We ran r2SCAN+rVV10 on monoclinic CsTl2BS3 [#11] and found that its average volume per atom is 27.5 Å³ per atom.
When hexagonal SrCu [#194] is calculated with r2SCAN+rVV10, the average volume per atom is 30.6 Å³ per atom.
We ran r²SCAN on triclinic Al7Ti8NbN16 [#2] and found that its average volume per atom is 9.1 Å³ per atom.
When rhombohedral Ba3MoO6 [#148] is calculated with r2SCAN+rVV10, the average volume per atom is 18.2 Å³ per atom.
We ran r²SCAN on LiWRu2 [Fm-3m] and found that its average volume per atom is 13.5 Å³ per atom.
We ran HSEsol on tetragonal Ag4Zn7BeIn4Te16 [#82] and found that its average volume per atom is 29.8 Å³ per atom.
When tetragonal La2Te [#139] is calculated with r2SCAN+rVV10, the average volume per atom is 31.8 Å³ per atom.
When monoclinic CuZn2GaS4 [#8] is calculated with HSE06, the average volume per atom is 19.5 Å³ per atom. When CuZn2GaS4 (I-42m) is measured, the volume is 19.03 Å³/atom (299 K, diffraction).